Simulation summary

Hg3Zn5S5Se3 (space group P3m1, No. 156), I-on-Se substitution (I_Se) (next to 4 Hg), 1 in 9 | r²SCAN | energy of substitution: 0.7 eV
WAl4 (space group Cm, No. 8), Ta-on-W substitution (Ta_W) (10-fold site), 1 in 6 | HSE | energy of substitution: 0.2 eV
TaW2Mo (space group P4mm) | r2SCAN+D3(BJ)-ATM | E_f: -0.1 eV atom⁻¹
Ag2TeS (space group Cmc2_1, No. 36), (100)-oriented surface, 8.9 Å film | SG4 | electron affinity: 3.9 eV
SrCaAg (space group I4mm), (100) surface, 9.5 Å film | r2SCAN+rVV10 (remark: doubtful: it includes the strain energy of another functional's geometry) | surface energy σ: 0.7 J/m^2
Li10CuAgO8 (space group C2/m, No. 12) | GGA-PBEsol | isotropic aggregate VP: 6.680 km s⁻¹ | polycrystalline transverse sound velocity: 3.711 km s⁻¹ | Debye temperature from elastic constants: 575.8 K
WTi2O6 (space group P-31m, No. 162), (10-10)-oriented surface, 4.3 Å film | GGA-PBEsol (remark: doubtful) | workfunction: 3.3 eV
RhPtCu2 (space group R3m), (11-20) surface, 4.0 Å film | GGA-PBEsol | surface energy σ: 2.3 J/m^2
In6As5Sb (space group C2, No. 5), neutral antisite Sb on the In sublattice (Sb_In) (site 2 of 3), 36-atom cell | HSE | calculated ε(lowest unoccupied) − ε(highest occupied): 0.000 eV
MgVGe (space group P4/nmm), (100) surface, 7.6 Å film | GGA-PBEsol | workfunction: 4.3 eV
RaMn2O3 (space group C2/m, No. 12), neutral Mn-site vacancy (V_Mn), 36-atom cell | HSE | average nearest-neighbor outward relaxation at the defect site: 0.305 angstrom | maximum atomic displacement in the host lattice: 0.323 angstrom
B2 VRu (space group Pm-3m), Mn substituting for V, 1 in 16 | r²SCAN (remark: doubtful: the cells may be in different spin or electronic states, so their differences needn't come from the stated change) | density of states within about 0.4 eV of the Fermi energy: 0.954 states/eV per atom | M_tot per cell: 15.27 μB
hafnium germanate (space group P-42_1m, No. 113), Sb-on-Ge substitution (Sb_Ge), 1 in 4 | rev-vdW-DF2 | calculated maximum bandgap in the neighbourhood of the Fermi energy: 1.533 eV | calculated ε(lowest unoccupied) − ε(highest occupied): 0.000 eV
uranium arsenide (space group Fm-3m, No. 225), neutral U-site vacancy (V_U), 32-atom cell | r²SCAN (remark: doubtful) | M_tot per cell: 36.4 μB
zinc molybdate (space group P2/c, No. 13), Se-on-Mo substitution (Se_Mo), 1 in 4 | r2SCAN+rVV10 | energy of substitution: 6.6 eV
CrIr4, film with its surfaces parallel to the (110) planes, about 8 Å thick ({210} on the underlying cubic axes), with Ni for the outermost Ir | DFT-LDA (remark: doubtful) | workfunction: 5.2 eV
Au3Ag2In3 (space group P6_3/mcm, No. 193) | GGA-PBEsol | E_f: -0.2 eV atom⁻¹
SrMg2Rh (space group Cmcm, No. 63), (001)-oriented surface, 16.0 Å film | r²SCAN | density of states within about 0.2 eV of the Fermi energy: 0.461 states/eV per atom
SiGeO4 (space group C2) | MACE-MPA-0 (machine-learned potential) (remark: doubtful: the cell and its end members may not have kept one structure) | enthalpy of mixing ΔH_mix from the Ibam end members SiO2 and GeO2: 7.134 meV/atom
FePt2Mn (space group Cmmm, No. 65) | DFT-LDA | total magnetic moment per atom: 1.8 μ_B/atom
BaAg2 (space group P6/mmm, No. 191), (11-20)-oriented surface, 9.6 Å film | HSE | workfunction: 2.8 eV
Cu4Al, film with its surfaces parallel to the (110) planes, about 12 Å thick ({210} on the underlying cubic axes), with Ni for the outermost Cu | HISS | workfunction: 4.4 eV
Hf5N2 (space group P-1, No. 2), Ti-on-Hf substitution (Ti_Hf) (site 3 of 3), 1 in 20 | r2SCAN+D3(BJ)-ATM+SOC (remark: doubtful: it includes the strain energy of another functional's geometry) | energy of substitution: 0.1 eV
Sn4PtS2Se8 (space group P3m1, No. 156) | HSE | calculated maximum bandgap in the neighbourhood of the Fermi energy: 0.676 eV | calculated ε(lowest unoccupied) − ε(highest occupied): 0.676 eV
PdTe2 (space group P-3m1), I substituting for Te, 16.7% I | MVS | density of states within about 0.4 eV of the Fermi energy: 0.516 states/eV per atom
PtPdCu2 (space group Fm-3m, No. 225), (110)-oriented surface, 4.2 Å film | r2SCAN+SOC | density of states within about 0.2 eV of the Fermi energy: 1.096 states/eV per atom
Nb3V3CoRh (space group R3, No. 146) | GGA-PBEsol | E_f: -0.2 eV atom⁻¹
Ti2Ta2Zn (space group Fmmm, No. 69), (100)-oriented surface, 5.2 Å film | r2SCAN+SOC | density of states within about 0.2 eV of the Fermi energy: 1.208 states/eV per atom
indium monosulfide (space group I4/mcm, No. 140) | r2SCAN-L | volume: 26 Å³ per atom [lab value: InS (Pnnm): volume 23.29 Å³/atom (diffraction)]
CoAlCl6 (space group C2, No. 5), two-dimensional structure, 3 layers | HLE17 | calculated min. direct gap: 1.835 eV
SrPt2B (space group P3_212, No. 153), N-on-B substitution (N_B), 1 in 9 | r²SCAN | density of states within about 0.4 eV of the Fermi energy: 0.304 states/eV per atom
potassium plumbate (space group Cmc2_1, No. 36), Bi-on-Pb substitution (Bi_Pb), 1 in 6 | r²SCAN | calculated maximum bandgap in the neighbourhood of the Fermi energy: 1.187 eV | calculated ε(lowest unoccupied) − ε(highest occupied): 0.197 eV